Calculated properties

According to r2SCAN meta-GGA, AgCu in P4/mmm (uniaxial strain ε = +1.5% along [001]) (remark: doubtful: the k-mesh, or the interpolation on it, may be too coarse) has a lattice constant a of 2.758 Å and a lattice constant c of 3.810 Å.
According to GGA-PBEsol, ordered Sc₀.₈Al₀.₂N in I4/m has a lattice constant a of 6.939 Å, a lattice constant c of 4.423 Å, a density of 4.318 g/cm³ and a mean distance to the nearest neighbour of 2.154 Å.
Measurements on Mg3Bi2 (P-3m1) find a = 4.666, c = 7.401 Å (D5_2 (La2O3 type)) and a density of 5.945 g/cm³ (298 K). According to GGA-PBEsol, trigonal Mg₃Bi₂ has a lattice constant a of 4.657 Å, a lattice constant c of 7.332 Å, a density of 5.919 g/cm³ and a mean distance to the nearest neighbour of 2.954 Å.
In experiments on K2GeF6 (P-3m1), a = 5.62, c = 4.65 Å (X-ray diffraction) and the density is 3.32 g/cm³. According to GGA-PBEsol, trigonal K₂GeF₆ has a lattice constant a of 5.629 Å, a lattice constant c of 4.645 Å, a density of 3.450 g/cm³, a mean distance to the nearest neighbour of 2.046 Å, a shortest distance from Ge to its first shell of neighbours of 1.820 Å and a longest distance from Ge to its first shell of neighbours of 1.820 Å.
At the GGA-PBEsol level, TiTa₂NbCo₈ in R3m (uniaxial strain ε = +0.8% along [0001]) shows a lattice constant a of 4.673 Å, a lattice constant c of 23.12 Å, a density of 11.10 g/cm³, a mean distance to the nearest neighbour of 2.450 Å, a shortest distance from Co to its first shell of neighbours of 2.310 Å and a longest distance from Co to its first shell of neighbours of 2.364 Å.
At the r2SCAN meta-GGA level, ordered Zr₀.₅Ti₀.₅N in C2/m shows a lattice constant a of 10.38 Å, a lattice constant b of 3.133 Å, a lattice constant c of 5.444 Å, a density of 6.362 g/cm³, a mean distance to the nearest neighbour of 2.161 Å and a β of the conventional cell of 99.98 °.
According to r2SCAN meta-GGA, ordered PbTi₀.₅Zr₀.₅O₃ in P4/mmm has a lattice constant a of 5.710 Å, a lattice constant c of 4.078 Å, a density of 8.109 g/cm³ and a mean distance to the nearest neighbour of 2.159 Å.
According to GGA-PBEsol, CoNi₄Cu₅ in P6̄m2 has a lattice constant a of 2.466 Å, a lattice constant c of 20.55 Å, a density of 9.384 g/cm³, a mean distance to the nearest neighbour of 2.466 Å, a shortest distance from Cu to its first shell of neighbours of 2.466 Å and a longest distance from Cu to its first shell of neighbours of 2.517 Å.
According to GGA-PBEsol, ordered BiSbSe₀.₅Te₂.₅ in Cm has a lattice constant a of 20.19 Å, a lattice constant b of 4.279 Å, a lattice constant c of 7.427 Å, a density of 7.182 g/cm³, a mean distance to the nearest neighbour of 2.989 Å and a β of the conventional cell of 96.66 °.
According to GGA-PBE, Nb₃CN₂ in P6̄m2 (-4.5% equibiaxial strain in (0001)) has a lattice constant a of 2.857 Å, a lattice constant c of 8.750 Å, a density of 8.560 g/cm³, a mean distance to the nearest neighbour of 2.190 Å, a shortest distance from C to its first shell of neighbours of 2.194 Å and a longest distance from C to its first shell of neighbours of 2.194 Å.
According to GGA-PBEsol, a two-dimensional (2D) nanosheet of ordered GeS₀.₅Se₀.₅ has a lattice constant a of 3.845 Å, a lattice constant b of 4.062 Å, a mean distance to the nearest neighbour of 2.440 Å, a height between the outermost atoms of 2.488 Å, a shortest distance from Ge to its first shell of neighbours of 2.365 Å and a longest distance from Ge to its first shell of neighbours of 2.970 Å.
According to DFT-LDA, Au₂AgAl in P6̄m2 (under 0.5 GPa) has a lattice constant a of 3.931 Å, a lattice constant c of 16.60 Å, a density of 11.86 g/cm³, a mean distance to the nearest neighbour of 2.635 Å and a mean distance from the Al site to its 6 nearest neighbours of 2.643 Å.
According to PBE+U, Eu₆Si₅C₂ in Pmmn has a lattice constant a of 3.942 Å, a lattice constant b of 17.99 Å and a lattice constant c of 9.003 Å.
According to GGA-PBEsol, HfVO₄ in P4/mmm (under 3 GPa) has a lattice constant a of 3.440 Å, a lattice constant c of 4.837 Å, a density of 8.511 g/cm³, a mean distance to the nearest neighbour of 2.082 Å, a shortest distance from O to its first shell of neighbours of 2.071 Å and a longest distance from O to its first shell of neighbours of 2.529 Å.
According to GGA-PBEsol, ordered Ga₀.₅Al₀.₅N in R3̄m (under 12 GPa) has a lattice constant a of 2.883 Å, a lattice constant c of 14.12 Å, a density of 6.113 g/cm³, a mean distance to the nearest neighbour of 2.025 Å and a shortest distance from Ga to another atom of 2.067 Å.
According to GGA-PBE, InGaAsSb in R3m (at 6 GPa) has a lattice constant a of 4.240 Å, a lattice constant c of 20.77 Å, a density of 5.873 g/cm³, a mean distance to the nearest neighbour of 2.507 Å, a shortest distance from In to its first shell of neighbours of 2.598 Å and a longest distance from In to its first shell of neighbours of 2.767 Å.
According to GGA-PBEsol, ZnSiN₂ in P3m1 (uniaxial strain ε = +1% along [0001]) has a lattice constant a of 3.038 Å, a lattice constant c of 5.263 Å, a density of 4.796 g/cm³, a mean distance to the nearest neighbour of 1.783 Å, a shortest distance from Si to its first shell of neighbours of 1.657 Å and a longest distance from Si to its first shell of neighbours of 1.657 Å.
At the PBE+U level, Na2Mn5O10 in P-1 shows a lattice constant a of 5.254 Å, a lattice constant b of 6.621 Å and a lattice constant c of 7.268 Å.
At the GGA-PBEsol level, Ti4GeSi7 in C2 shows a lattice constant a of 4.787 Å, a lattice constant b of 8.224 Å, a lattice constant c of 8.531 Å, a density of 4.555 g/cm³, a mean distance to the nearest neighbour of 2.524 Å and a β of the conventional cell of 90.01 °.
At the GGA-PBEsol level, Ti3CrMo2N6 in P-6 shows a lattice constant a of 5.000 Å, a lattice constant c of 5.531 Å, a density of 6.538 g/cm³, a mean distance to the nearest neighbour of 1.987 Å, a shortest distance from Cr to its first shell of neighbours of 2.036 Å and a longest distance from Cr to its first shell of neighbours of 2.036 Å.
According to GGA-PBE, Li₇MnAs₄ in P4̄2m has a lattice constant a of 6.135 Å, a lattice constant c of 6.060 Å, a density of 2.936 g/cm³ and a mean distance to the nearest neighbour of 2.481 Å.
At the r²SCAN+D3(BJ) level, BiSbSeTe2 in C2/m shows a lattice constant a of 20.56 Å, a lattice constant b of 4.246 Å, a lattice constant c of 7.372 Å, a density of 6.912 g/cm³, a mean distance to the nearest neighbour of 2.996 Å and a β of the conventional cell of 96.78 °.
At the GGA-PBE level, WTiO₄ in Cmmm (uniaxial strain ε = -2.4% along [001]) shows a lattice constant a of 6.732 Å, a lattice constant b of 6.976 Å, a lattice constant c of 2.806 Å, a density of 7.453 g/cm³, a mean distance to the nearest neighbour of 1.990 Å and a shortest distance from O to its first shell of neighbours of 1.972 Å.
When unstrained Ti5Al2C3 (R-3m) is measured, a = 3.064, c = 48.23 Å (powder, X-ray diffraction). According to DFT-LDA, Ti5Al2C3 in R-3m (+1% biaxial strain in the (0001) plane) has a lattice constant a of 3.053 Å, a lattice constant c of 47.50 Å, a density of 4.278 g/cm³, a mean distance to the nearest neighbour of 2.233 Å, a shortest distance from C to its first shell of neighbours of 2.051 Å and a longest distance from C to its first shell of neighbours of 2.171 Å.